[AM05] CoGa (P213): net magnetization = 0.00 μ_B/atom
[AM05] Zn2Sn2Se3Te (Cm): effective mass of electrons = 0.34 m₀
[HSE06+D3] Hf2ZrS3Se3 (P3m1), at 1 GPa: a = 3.671 Å, lattice parameter c = 18.00 Å, density = 6.177 g/cc, mean nearest-neighbor separation = 2.590 Å, shortest Hf nearest-neighbour distance = 2.542 Å, distance from Hf to its farthest first-shell neighbor = 2.643 Å
[r2SCAN] vanadium molybdenum nitride (V2MoN3) (R32): average DOS within approximately ±0.2 eV of the Fermi level = 0.403 states/eV per atom
[PBEsol] Lu2RuAgC (P4/mmm) (remark: without LO-TO splitting): highest Γ-point phonon frequency = 767 1/cm
[PET-OMat-S (machine-learned potential)] Ba2SrCa7Zn2 intermetallic (I4mm): shear modulus (VRH average) = 9.69 GPa, Hill-averaged Young's modulus = 24.35 GPa, elastic stiffness constant C11 = 25.45 GPa, elastic stiffness constant C12 = 14.50 GPa, elastic stiffness constant C13 = 11.14 GPa, elastic stiffness constant C33 = 25.72 GPa
[HSE06] francium potassium tantalum oxide (FrK2TaO4) (I-42m): calculated minimum direct band gap = 4.961 eV
[PBEsol] LuInW2O8 (P-3m1) (remark: doubtful): effective mass of electrons = 1.51 m₀
[r2SCAN] ordered Sn0.125Ge0.125Si0.75 (P-42m), -1.2% equibiaxial strain in (001): calculated minimum direct band gap = 0.194 eV
[PBEsol] Lu4S3O4 (Amm2): directional harmonic mean hole mass ⟨1/mh*⟩⁻¹ = 0.757 m₀, shear modulus (VRH average) = 50.07 GPa, Hill-averaged Young's modulus = 130.1 GPa, VRH Poisson's ratio = 0.299, longitudinal sound speed in the polycrystalline material = 4.571 km s⁻¹
[r2SCAN+D4] Sr2OBrI (C2/m) (remark: doubtful): directional harmonic mean hole mass ⟨1/mh*⟩⁻¹ = 3.527 m₀
[r2SCAN] Ti4Ru3In (P4/mmm): average DOS within approximately ±0.2 eV of the Fermi level = 0.433 states/eV per atom
[HSE03] GeC (germanium carbide) (Imm2): calculated minimum direct band gap = 2.193 eV
[r2SCAN] Rh2PdZn3 intermetallic (P4/mmm): lowest q = 0 optical phonon frequency ν_opt (minus sign if imaginary) = 104.8 1/cm
[r2SCAN] V2Co3 (I4/mmm): volume per atom = 11.4 Å^3/atom
[r2SCAN+D3(BJ)] downeyite (selenium(IV) oxide), -1% equibiaxial strain in (001): volume per atom = 14.4 Å^3/atom; vs measured: unstrained SeO2 (P42/mbc): volume = 14.58 Å³/atom (139 K, diffraction)
[PBEsol] Pb2Zn2Se3Te (C2): calculated band gap Eg = 0.72 eV
[PET-OMat-S (machine-learned potential)] MoNiCu2 intermetallic (P4mm): volume per atom = 12.5 Å^3/atom
[SevenNet-0+D3(BJ) (machine-learned potential)] As2SeSCl2 (Pm): volume per atom = 23.7 Å^3/atom
[PET-OMat-S (machine-learned potential)] rubidium tin hydride (Rb2SnH6) (Fm-3m): heat of formation = -0.02 eV/atom
[PBEsol+DMFT] hexagonal iron monogermanide: largest persistent d-electron local moment in the paramagnet = 1.217 μ_B, largest instantaneous d-shell magnetic moment = 2.026 μ_B, mass enhancement m*/m = 2.985
[LDA] Nb2RuAg intermetallic (P4/mmm): lowest q = 0 optical phonon frequency ν_opt (minus sign if imaginary) = 126.2 1/cm
[HSE12s] ZrIr2Cu intermetallic (P4/mmm) (remark: without LO-TO splitting): highest Γ-point phonon frequency = 220 1/cm
[HSE06] Ti3GaAl2 (Cmmm) (remark: without LO-TO splitting): highest Γ-point phonon frequency = 331 1/cm